DFT results

Crystal & Symmetry & Case & measured & Theory & Remark & Result \\
\hline
tellurium-I & - & under biaxial strain of +2% in the (0001) plane & - & r2SCAN+D4 & - & lowest optical phonon frequency at Γ (imaginary shown as negative) 84.71 cm-1 \\
Hf3Ge3N8 & P-6 & - & - & r2SCAN & - & electron effective mass 0.33 mₑ \\
AgK$_{5}$Se$_{3}$ & P-62m & - & - & r2SCAN & - & electron effective mass 0.30 mₑ \\
Co$_{2}$MnGe & Fm-3m & - & saturation moment per atom = 1.278 μB (saturation magnetisation) & PBE & - & magnetic moment per atom 1.25 μB per atom \\
hcp nickel & - & under biaxial strain of -1.5% in the (0001) plane & - & revPBE & without LO-TO splitting & highest optical phonon frequency at Γ 253 cm-1 \\
SiP$_{2}$O$_{7}$ (silicon pyrophosphate) & P6$_{3}$/m & under biaxial strain of -1.5% in the (0001) plane & - & SevenNet-0 (machine-learned potential) & - & lowest optical phonon frequency at Γ (imaginary shown as negative) 87.92 cm-1 \\
SnPbBa$_{2}$O$_{6}$ & P4/mmm & -1.5% uniaxial strain parallel to [100] & - & MACE-MPA-0 (machine-learned potential) & - & atomic volume 15.4 Å3/atom \\
SnGeSeTe & Pmn2$_{1}$ & +1% uniaxial strain parallel to [001] & - & HSE06@PBE & - & calculated lowest direct band-gap energy E$_{dir}$ 0.952 eV \\